Calculated properties

We ran DFT-r2SCAN on the (010) facet of Ba2CN2I2 (C2/m) (7.1 Å thick layer) and found that its calculated band gap is 3.52 eV.
When a neutral vacancy on the Sn sublattice (V_Sn) in La4SnSbSe2 (P2/m) (32-atom supercell, referenced to the pure elements) is calculated with DFT-PBEsol, the formation energy is 2.25 eV.
When O-site N (N_O) (site 1 of 3) in FeSeO4 (Pmn2_1) (3.12% N substitution) is calculated with DFT-PBEsol (remark: not the ground state), the net spin moment of the cell is 33 μB and the largest spin moment on one atom is 3.536 μB.
We ran HISS on the (010) facet of KAsF6 (C2/m) (11.5 Å thick layer) and found that its calculated smallest direct gap is 9.681 eV.
When Ge substituting for Sb (site 4 of 6) in In2GaAl3Sb6 (Pm) (1 in 24) is calculated with PET-OMat-S (machine-learned potential), the substitution energy is 0.42 eV.
When In-site Au (Au_In) in corundum-type In2O3 (1 in every 12 substituted) is calculated with r²SCAN50, the calculated widest gap near the Fermi level is 5.187 eV, the calculated gap between filled and empty levels is 5.187 eV, the net spin moment of the cell is 2 μB and the largest spin moment on one atom is 1.007 μB. Measurements on undoped In2O3 (corundum (α), R-3c) find an optical gap of 3.7 eV.
We ran DFT-PBEsol on Cr12Pd3Rh (Fm-3) and found that its density of states within about 0.4 eV of the Fermi level is 1.376 states/eV per atom and its energy of mixing from Cr3Rh and Cr3Pd in the Pm-3n structure is 1.300 meV/atom.
When the (100) facet of BaFeRhAs2 (I-4m2) (4.0 Å thick layer) is calculated with HSE12, the largest spin moment on one atom is 3.286 μB.
When Sc substituting for Ir in NbIr (P4/mmm) (1 in 16) is calculated with DFT-HSE06, the substitution energy is 1.22 eV.
We ran HSE12s on a slab model of the (100) surface of BaPtGa3 (~11 Å thick) and found that its work function is 3.61 eV.
When the (010) facet of Mn2Co3Si (Cmmm) (17.9 Å thick layer) is calculated with HISS (remark: doubtful: it includes the strain energy of another functional's geometry), the surface energy is 1.50 J/m2.
We ran DFT (LDA) on FeIr5 (Cm) and found that its density of states within about 0.2 eV of the Fermi level is 1.161 states/eV per atom, its spin polarisation near the Fermi level is 11.82 % and its largest spin moment on one atom is 2.497 μB.
When a neutral Si-on-Cu antisite in Ca2Ni3CuSi2 (P3m1) (32-atom cell, from the pure elements) is calculated with r²SCAN+rVV10 (remark: doubtful), the formation energy is -0.48 eV.
We ran r²SCAN+SOC on the (100) facet of NbPt2 (Immm) (7.0 Å thick layer) and found that its surface energy is 2.40 J/m2.
When O-site S (S_O) (next to 2 Al) in Sr3Al2O6 (I4/mmm) (1 in every 24 substituted) is calculated with DFT-PBEsol, the substitution energy is 4.58 eV.
When Sr2CaGa2Ge2 (Immm) is calculated with PET-OMat-S (machine-learned potential) (remark: without LO-TO splitting), the highest zone-center phonon frequency is 261 cm-1.
When In3GaAl2As2P4 (Cm) is calculated with DFT-PBEsol, the hole mass (harmonic mean over directions) is 0.181 m_e and the energy of mixing from In3GaAl2As6 and In3GaAl2P6 in the Cm structure is 0.507 meV/atom.
We ran DFT-HSE06 on the (001) facet of LiInSi2O6 pyroxene (10.1 Å thick layer) and found that its ionization energy is 7.17 eV.
We ran PET-OMat-S (machine-learned potential) on HfN (P-62m) and found that its volume is 12.8 Å³/atom. Measurements on HfN (Fm-3m) find a volume of 11.53 Å³/atom (diffraction).
We ran DFT-PBEsol on Ag-site Mo (Mo_Ag) in chalcopyrite AgAlTe2 (1 in every 8 substituted) and found that its substitution energy is 3.58 eV.
When a neutral Mg vacancy (site 2 of 2) in Mg2YSi2 (P4/mmm) (30-atom cell) is calculated with DFT (LDA), the density of states within about 0.4 eV of the Fermi level is 0.332 states/eV per atom.
We ran DD-RSH-CAM on Se-site I (I_Se) in Ba2Zn2O2SeTe (P3m1) (1 in every 4 substituted) and found that its calculated gap between filled and empty levels is 0.000 eV.
When Ge-site As (As_Ge) (5-fold site) in La2ScRh4Ge3 (C222) (1 in every 9 substituted) is calculated with optB88-vdW, the density of states within about 0.4 eV of the Fermi level is 0.636 states/eV per atom.
We ran DFT-HSE06 on Ta-site In (In_Ta) in L12 TaRh3 (1 in every 8 substituted) and found that its density of states within about 0.4 eV of the Fermi level is 0.391 states/eV per atom.